Simulation summary

With DFT (PBE), we obtain for V6GaP (space group Pm-3) an energy of formation of -0.40 eV per atom.
With r2SCAN+rVV10, we obtain for LiGaTc2O6 (space group R3, no. 146) a density of 5.98 g/cm³, an energy above competing phases of 65 meV/atom and a cohesive energy of 5.37 eV/atom.
Calculations on Ac3Pt4Si (space group P-6, no. 174) with r2SCAN meta-GGA yield a density of 11.76 g/cm³, an energy above competing phases of 116 meV/atom, a cohesive energy of 5.86 eV/atom and a states at Fermi level of 0.71 per eV per atom.
Calculations on Cs2ThO3 (space group P6_3/mcm, no. 193) with r2SCAN+rVV10 yield a volume of 23.0 Å³ per atom.
With r2SCAN meta-GGA, we obtain for CuBe2AlSe4 (space group I-4, no. 82) an energy above competing phases of 16 meV/atom.
Calculations on Cu2SnTe3 (space group Cc) with r2SCAN+rVV10 yield a volume of 28.2 Å³ per atom.
Calculations on K3NbO2(O2)2 (space group P-42m, no. 111) with r2SCAN meta-GGA yield an energy of formation of -1.86 eV per atom.
With r2SCAN+U, we obtain for MnNbBO5 (space group C2/c, no. 15) an energy of formation of -2.62 eV per atom.
With r2SCAN+rVV10, we obtain for LiSr3Rh (space group P6_3/mmc, no. 194) a theoretical band gap of 0.00 eV.
With DFT (PBE), we obtain for Gd2MgSi2 (space group P4/mbm, no. 127) a shear modulus of 55 GPa and a Young's modulus of 131 GPa.
Calculations on LaTiSbO6 (space group P312, no. 149) with HSE06 hybrid DFT yield a theoretical least direct gap of 4.83 eV.
Calculations on HP-Bi2O3 (space group P31c) with r2SCAN+rVV10 yield a net moment of 0.00 μB per atom.
With HSE06 hybrid DFT, we obtain for LuCuP2Se6 (space group P2_1, no. 4) a theoretical least direct gap of 2.49 eV.
With r2SCAN meta-GGA, we obtain for PtBe2 (space group I4/mmm, no. 139) a volume of 10.4 Å³ per atom.
With r2SCAN+rVV10, we obtain for Rb2S3 (space group Cmc21) an energy of formation of -0.98 eV per atom.
Calculations on NaSc2VSe4 (space group P2/m, no. 10) with r2SCAN+rVV10 yield a net moment of 0.25 μB per atom.
With HSE06 hybrid DFT, we obtain for KZnAl2As3 (space group P4_2/mmc, no. 131) a theoretical least direct gap of 1.00 eV.
With r2SCAN meta-GGA, we obtain for Mg3Zn7Te10 (space group P-4m2) an energy of formation of -0.70 eV per atom.
Experiment gives Cu3AsS4 (I-42m) a band gap of 1.2 eV. Calculations on Cu3AsS4 (space group I-42m, no. 121) with HSE06 hybrid DFT yield a theoretical band gap of 0.73 eV.
With r2SCAN+rVV10, we obtain for K2CuCoCl6 (space group C2/m, no. 12) a density of 3.06 g/cm³ and a cohesive energy of 3.36 eV/atom.
Calculations on HfFe4Co (space group F-43m) with r2SCAN meta-GGA yield an energy of formation of -0.06 eV per atom.
Calculations on Re2TcO8Cl2 (space group P-1, no. 2) with r2SCAN+rVV10 yield a net moment of 0.00 μB per atom.
With r2SCAN meta-GGA, we obtain for CaLaF5 (space group I4_1md, no. 109) a volume of 13.0 Å³ per atom.
With HSE06 hybrid DFT, we obtain for BaMgTeSe (space group P6_3mc, no. 186) a theoretical band gap of 3.03 eV.